First-principles data

compound & space group & experiment & method & volume [Å³ per atom] \\
\hline
RhPt3Cu2 & P4/mmm, No. 123 & - & r2SCAN & 14 \\
C16H38N4O4 & P-1, No. 2 & - & r2SCAN+rVV10 & 7 \\
SrHfZrIr2 & I-4m2, No. 119 & - & r2SCAN & 23 \\
CaAtCl & C2/m & - & r2SCAN+rVV10 & 36 \\
Ba2Pd3ZnSn4 & P-4m2 & - & r2SCAN & 25 \\
NaThO(AsO4) & C2/c & - & r2SCAN & 17 \\
potassium metasilicate & P21/c, No. 14 & volume = 16.80 Å³/atom (diffraction) & r2SCAN & 17 \\
KAgThCl6 & P-31c & - & r2SCAN+rVV10 & 31 \\
Nb2CrFe & P4/mmm, No. 123 & - & r2SCAN & 15 \\
C19H16BrOP & P21 & - & r2SCAN+rVV10 & 11 \\
PaO2F & P3m1 & - & r2SCAN & 14 \\
SrCu5Al7 & Imm2 & - & r2SCAN & 15 \\
Hf3Ru2Ir & P4/mmm & - & r2SCAN & 17 \\
Ba(AsF3)(AsF6)2 & P212121, No. 19 & - & r2SCAN & 16 \\
Ti3Cu2Zn & P2/m, No. 10 & - & r2SCAN & 15 \\
AuSc4N3 & P63/mmc & - & r2SCAN & 14 \\
Y12Si5S28 & P1, No. 1 & - & r2SCAN & 21 \\
Ce2Mn3Cu9As7 & P-6 & volume = 16.21 Å³/atom (173 K, diffraction) & r2SCAN & 16 \\
Y4InSi3 & Pmm2, No. 25 & - & r2SCAN & 23 \\
BaRhGe & P21/c, No. 14 & - & r2SCAN & 27 \\
Rh2InSn & P4/mmm, No. 123 & - & r2SCAN & 17 \\
C7H4BrNO3 & P21/c & - & r2SCAN+rVV10 & 11 \\
Ti2Fe3Ge2 & R3m & - & r2SCAN & 13 \\
Ag6CuF8 & C2/m, No. 12 & - & r2SCAN+U & 14 \\